tetragonal Sr2Pd3GaGe4 (P-4m2, tetragonal); DFT (r2SCAN); ΔHf: -0.65 eV per atom
hexagonal LaPt4Zn (P-6m2, hexagonal); DFT (r2SCAN); ΔHf: -0.86 eV per atom
MoPd6In (P4/mmm); DFT (r2SCAN); ΔHf: -0.27 eV per atom
orthorhombic Pr2Tl (Pmmn, orthorhombic); DFT (r2SCAN); ΔHf: -0.40 eV per atom
Sr2CuGa3Sn4 (P-4m2); DFT (r2SCAN); ΔHf: -0.32 eV per atom
La4Mg (R-3m); DFT (r2SCAN); ΔHf: -0.01 eV per atom
monoclinic In4Sn3Bi2 (C2/m, monoclinic); r2SCAN+rVV10; ΔHf: 0.06 eV per atom
monoclinic MnS2 (P2_1/m, monoclinic); r2SCAN+rVV10; ΔHf: -0.80 eV per atom; vs lab value: MnS2 (Pa-3): formation enthalpy = -225.71 kJ/mol (298 K)
Y5ScMg6 (Cmmm); DFT (r2SCAN); ΔHf: -0.09 eV per atom
tetragonal MgRhAg2 (P4/mmm, tetragonal); DFT (r2SCAN); ΔHf: -0.14 eV per atom
monoclinic Sc8P4Se3 (C2/m, monoclinic); DFT (r2SCAN); ΔHf: -1.67 eV per atom
monoclinic Bi2MnTiO6 (Pm, monoclinic); r2SCAN+U; ΔHf: -2.07 eV per atom
rhombohedral Am2BrF4 (R-3m, rhombohedral); DFT (r2SCAN); ΔHf: -3.65 eV per atom
triclinic C14H15N3O3 (P-1, triclinic); r2SCAN+rVV10; ΔHf: -0.20 eV per atom
ScZr3Zn8 (R3m); DFT (r2SCAN); ΔHf: -0.37 eV per atom
hexagonal ordered Hf0.5Ti0.5N (P6_3/mmc, hexagonal); DFT (r2SCAN); ΔHf: -1.88 eV per atom
Hf6ZnSb2 (P-62m); DFT (r2SCAN); ΔHf: -0.48 eV per atom
monoclinic Cs2Cu3TiF12 (P2_1/c, monoclinic); DFT (r2SCAN); ΔHf: -2.70 eV per atom
monoclinic Ni2CrSe6 (C2/m, monoclinic); r2SCAN+rVV10; ΔHf: -0.42 eV per atom
Hf4AuC2Sb (P-6m2); DFT (r2SCAN); ΔHf: -0.80 eV per atom
tetragonal Mg2Ga3 (P4/mbm, tetragonal); DFT (r2SCAN); ΔHf: -0.10 eV per atom
triclinic MnVWO6 (P-1, triclinic); r2SCAN+U; ΔHf: -2.26 eV per atom
orthorhombic YF3 (Cmcm, orthorhombic); DFT (r2SCAN); ΔHf: -4.46 eV per atom; vs lab value: YF3 (Pnma): formation enthalpy = -1718 kJ/mol (at 298 K)
tetragonal Nb2VRh (P4_2/mmc, tetragonal); DFT (r2SCAN); ΔHf: -0.27 eV per atom